DFT results

| Compound | Symmetry | Case | Functional | Remark | Result | measured |
|---|---|---|---|---|---|---|
| CaBe2Ge2-type SrPt₂As₂ | - | +3% biaxial strain in the (001) plane, other dimensions held | DFT-PBEsol | - | mean distance to the closest neighbouring atom 2.730 Å; distance from arsenic to the closest atom in its first coordination shell 2.547 Å; distance from arsenic to the furthest atom in its first coordination sphere 2.610 Å | - |
| InCu₇O₄ | C2/m | -2% biaxial strain in the (100) plane | DFT-PBEsol | - | unit-cell edge length a 6.539 Å; b-axis lattice constant 5.801 Å; c 8.939 Å; calculated density 6.227 g/cc; mean distance to the closest neighbouring atom 1.879 Å; distance from oxygen to the closest atom in its first coordination shell 1.820 Å | - |
| B20 CoSi | P2₁3 | +0.8% biaxial strain in the (111) plane | GFN1-xTB (tight binding) | - | lowest optical phonon frequency at Γ (imaginary shown as negative) 161.6 cm^-1 | - |
| MnSe₂ | Pnma | - | PET-OMat-S (machine-learned potential) | - | volume 21 Å³/atom | MnSe2 (Pa-3): volume 22.02 Å³/atom (diffraction) |
| TiSSe | - | sheet | DFT-PBE | doubtful | work function Φ 5.4 eV | - |
| HfSn₃S₇Se | Pm | -1% uniaxial strain along [100] | B3LYP | doubtful: the step to a band edge, which was taken from another method's bands, may not hold here | calculated bandgap 1.0 eV | - |
| Sc₄InN₅ | C2/m | -1% uniaxial strain along [100] | DFT-PBEsol | - | calculated E_g^dir 1.304 eV | - |
| Pd₇Al₂Ga₂ | P6̄m2 | on the lattice of Ni7Al2Ga2 | DFT-PBEsol | - | D(E) averaged from about 0.4 eV below to about 0.4 eV above E_F 0.311 states/eV per atom | - |
| W₃S₅Se | Cm | +2% biaxial strain in the (001) plane | PBE+D3(BJ) | - | unit-cell edge length a 5.612 Å; b-axis lattice constant 9.720 Å; c 6.339 Å; calculated density 7.944 g/cc; mean distance to the closest neighbouring atom 2.433 Å; distance from sulfur to the closest atom in its first coordination shell 2.418 Å | - |
| wurtzite AlN | - | - | PET-OMat-S (machine-learned potential) | - | G_H 123.1 GPa; isotropic Young's modulus in the Voigt–Reuss–Hill (VRH) scheme 303.6 GPa; c11 375.5 GPa; c12 124.6 GPa; c13 85.71 GPa; c33 363.3 GPa | shear modulus 127 GPa (typical polycrystalline ceramic, density 3.23 g/cm3), Young's modulus 320 GPa (ceramic, hot isostatically pressed), C11 410.5 GPa (single crystal, 300 K), C12 148.5 GPa (single crystal, 300 K), C13 98.9 GPa (single crystal, 300 K), C33 395 GPa (hexagonal, single crystal, 298 K) |
| FeI₂ | - | 2D slab, +2.4% biaxial strain in its plane | HSE03 | - | calculated bandgap 0.0 eV | - |
| cubic K₂SnCl₆ | - | +1.5% biaxial strain in the (001) plane | DFT-PBE | - | lowest optical phonon frequency at Γ (imaginary shown as negative) -42.71 cm^-1 | - |
| InGa₂ScN₄ | P3m1 | +0.5% uniaxial strain along [0001] | DFT-PBEsol | doubtful | static dielectric constant ε_0 12 | - |
| TlTi5Se8 | C2/m | - | DFT (LDA) | - | volume 20 Å³/atom | volume 21.22 Å³/atom (diffraction) |
| Ta₃PdSi₄ | Pm | - | MACE-MPA-0 (machine-learned potential) | doubtful: it relaxed to a cell whose proportions differ from the given one's by over 8% | bulk modulus B 197 GPa | - |
| InBN₂ | P3m1 | - | HSE06@PBE | - | calculated bandgap 1.9 eV | - |